LiAgV2O4F4 (P2/c): calculated and measured properties

Volume
- calculated, HSE06+D3: 11.33 Å³/atom
- calculated, r2SCAN+rVV10: 11.17 Å³/atom
- calculated, r2SCAN: 11.41 Å³/atom
- measured: 11.51 Å³/atom (100 K, diffraction)